| Crystal | Space group | Case | Theory | Remark | Highest-frequency Γ mode without LO–TO splitting [cm^-1] | experiment |
|---|---|---|---|---|---|---|
| 1T-TiSe2 | P-3m1 | - | r2SCAN+D3(BJ) | without LO-TO splitting | 308 | - |
| AgCd | Pm-3m | - | DFT-LDA | without LO-TO splitting | 145 | - |
| TiHfO4 | P-4m2 | fixed HfZrO4 cell | DFT (PBE) | without LO-TO splitting | 615 | - |
| R8 Si | - | - | GFN1-xTB (tight binding) | without LO-TO splitting | 411 | Si (Fd-3m): highest zone-centre phonon = 523 cm⁻¹ (298 K, Raman scattering) |
| B3As2Sb | P3m1 | -0.8% [0001] uniaxial strain | DFT (PBEsol) | without LO-TO splitting | 703 | - |
| TiS2 | P-3m1 | under biaxial strain of +2% in the (0001) plane | PBE+D3(BJ) | without LO-TO splitting | 364 | - |
| In2Pt8Se | P4/mmm | - | PET-OMat-S (machine-learned potential) | without LO-TO splitting | 172 | - |
| Al8As7Sb | Pmm2 | - | PET-OMat-S (machine-learned potential) | without LO-TO splitting | 376 | - |
| zinc-blende SiGe | - | at 4 GPa | PBEsol+D3(BJ) | without LO-TO splitting | 434 | Si0.5Ge0.5 (diamond-type random alloy, Fd-3m): highest zone-centre phonon = 490 cm⁻¹ (film, 300 K, Raman scattering) |
| Cd3S2Te | P3m1 | - | PET-OMAD-S (machine-learned potential) | without LO-TO splitting | 290 | - |
| t-HfO2 | - | under biaxial strain of -1.2% in the (001) plane | DFT (PBEsol) | without LO-TO splitting | 700 | unstrained HfO2 (monoclinic, P21/c): highest zone-centre phonon = 774 cm⁻¹ (highest Raman-active mode, Raman spectroscopy) |
| AlWCP | P3m1 | - | DFT (PBEsol) | without LO-TO splitting | 640 | - |
| In5P2As3 | Imm2 | under biaxial strain of +2% in the (010) plane | DFT (PBE) | without LO-TO splitting | 293 | - |
| BeCd2Se3 | P3m1 | - | DFT-LDA | doubtful; without LO-TO splitting | 533 | - |
| alpha-MoSi2 | - | +2.4% strain along the [001] axis, no transverse cell relaxation | DFT (PBE) | without LO-TO splitting | 388 | unstrained MoSi2 (I4/mmm): highest zone-centre phonon = 440 cm⁻¹ (Raman scattering) |
| Al3Sc2YN6 | C2/m | under biaxial strain of +2% in the (001) plane | DFT (PBEsol) | without LO-TO splitting | 674 | - |
| Al3GaIn3P7 | R3m | - | MACE-MPA-0 (machine-learned potential) | without LO-TO splitting | 428 | - |
| TiGePTe2 | - | 2D sheet, under an in-plane biaxial strain of -2% | DFT (PBEsol) | without LO-TO splitting | 309 | - |
| SnPbCs2I6 | P4/mmm | - | DFT (PBE) | without LO-TO splitting | 107 | - |
| ZnSnTe2 | P4/mmm | - | DFT (PBE) | without LO-TO splitting | 96 | - |
| Al2ScLaO6 | I-42m | - | DFT (PBEsol) | without LO-TO splitting | 763 | - |
| AgPtCoRu | Pmmm | - | MACE-MPA-0 (machine-learned potential) | without LO-TO splitting | 209 | - |
| AlCu2Ta | P4mm | - | DFT (PBE) | without LO-TO splitting | 305 | - |
| AgBr | Fm-3m | on the lattice of AgCl | PET-OMat-S (machine-learned potential) | without LO-TO splitting | 111 | unstrained AgBr (NaCl type, Fm-3m): zone-centre TO phonon = 79 cm⁻¹ |